Simulation summary

Formula & Symmetry & System & Functional & Atomic volume [Å³/atom] & lab value \\
\hline
Ca2H2ClBr & P4mm & -2% biaxial strain in the (001) plane & optB88-vdW & 17.8 & - \\
ZrW5N6 & P-31m & - & PET-OMat-S (machine-learned potential) & 10.5 & - \\
La2MgO4 & I4/mmm & +0.8% [110] uniaxial strain & PBE & 13.9 & - \\
rock-salt LaSe & - & - & MS2 & 27.9 & volume = 27.65 Å³/atom (diffraction) \\